Computed values

PbGeAs2 (R3m, No. 160), same cell size and shape as PbSiAs2; rev-vdW-DF2; D(E) averaged from about 0.2 eV below to about 0.2 eV above EF 0.259 states/eV per atom; Fermi velocity averaged over the Fermi surface 4.730 10⁵ m/s
Sb2STe2 (P3m1, No. 156), (0001) in-plane biaxial strain of -3.6%; PBE+D3(BJ); V/N 27 Å3/atom
zinc-blende AlP (F-43m, No. 216); DFT-LDA; GH 47.02 GPa; Young's modulus (Voigt–Reuss–Hill average) 120.1 GPa; C11 131.7 GPa; C12 68.55 GPa; C44 61.39 GPa
Au4InAgSn6 (P3m1, No. 156); PET-OMat-S (machine-learned potential); GH 10.29 GPa; Young's modulus (Voigt–Reuss–Hill average) 29.15 GPa; C11 68.64 GPa; C12 56.64 GPa; C13 48.21 GPa; C33 81.78 GPa
PtPd2NiSi4 (Pm); GGA-PBEsol; V/N 14 Å3/atom
WMoTe4 (P-6m2, No. 187), at 6 GPa; DFT-LDA; computed minimum direct band gap 0.671 eV
In4AlP5 (R3m); GGA-PBEsol; computed minimum direct band gap 0.893 eV [expt.: Al0.2In0.8P (P63mc): band gap = 1.8 eV (nanostructure, 300 K, broad cathodoluminescence peak assigned to the shell)]
LaNbO4 (P-4m2, No. 115); GGA-PBE; computed minimum direct band gap 1.919 eV [expt.: LaNbO4 (monoclinic fergusonite, C2/c): band gap = 4.35 eV (powder, UV-vis diffuse reflectance)]
ZB InP, (001) in-plane biaxial strain of +1%; PBE+D3; V/N 26 Å3/atom [expt.: unstrained InP (F-43m): volume = 25.03 Å³/atom (diffraction)]
Sr2TiPbO6 (I4/m, No. 87); GGA-PBEsol; formation energy -2.5 eV/atom
SrPb3 (Pm-3m, No. 221), (001) in-plane biaxial strain of -3%; r2SCAN meta-GGA; mass per unit volume 9.670 g cm⁻³; average nearest-neighbor distance 3.435 Å; d_min(Pb–first shell) 3.435 Å; longest Pb–X distance (X = first-shell neighbor) 3.543 Å; lattice strain perpendicular to the (001) planes 3.013 %
Ba2ZnN2 (I4/mmm, No. 139); GGA-PBE (remark: doubtful: it includes the strain energy of another functional's geometry); formation energy -0.4 eV/atom
In (I4_1/amd, No. 141); GGA-PBEsol (remark: doubtful); V/N 26 Å3/atom [expt.: In (I4/mmm): volume = 26.02 Å³/atom (diffraction)]
ZrTiCu2 (P4mm, No. 99), (001) in-plane biaxial strain of +1%; GGA-PBEsol; lattice strain perpendicular to the (001) planes -1.587 %
Ba2InNbO6 (P4/mmm), +1% biaxial strain in the (001) plane; revPBE (remark: doubtful); electron effective mass m* 0.47 m₀
TiNbO4 (Imm2); SevenNet-l3i5 (machine-learned potential); GH 20.98 GPa; Young's modulus (Voigt–Reuss–Hill average) 58.92 GPa; Voigt-Reuss-Hill Poisson ratio ν_VRH 0.404; vL (polycrystal) 6.541 km/s; polycrystalline transverse sound velocity 2.621 km/s; θD from the mean sound velocity 333.9 K
H4CoO2BrCl (Cm, No. 8), FM ordering; GGA-PBE (remark: doubtful); lattice parameter a 9.080 Å
Sn2Hg4Se3Te3 (Cm); MACE-MPA-0 (machine-learned potential); formation energy -0.2 eV/atom
Mn6AuGaC2 (P4/mmm, No. 123), (100) in-plane biaxial strain of -0.5%; GGA-PBE; DOS at the Fermi level 0.622 states/eV per atom; spin polarization P close to the Fermi level -53.38 %; maximum site-projected spin moment 2.606 μ_B; E(ε) − E(0) 0.596 meV/atom; mean in-plane stress (negative in compression) -1.564 GPa
Ba2SbI (P3m1); GGA-PBEsol (remark: doubtful); hole effective mass (harmonic mean over directions) 1.340 m₀
Sc5Al2P7 (C2/m, No. 12), (010) in-plane biaxial strain of +1%; GGA-PBEsol; V/N 18 Å3/atom
FePtNi4 (P3m1, No. 156), (0001) in-plane biaxial strain of +1%; GGA-PBEsol; computed band gap Eg 0.0 eV
CuInO2 (P-6m2, No. 187); PW91; magnetization M 0.1 Bohr magnetons per atom
SnSi5 (I-4m2, No. 119); GFN1-xTB (tight binding); C44 42.08 GPa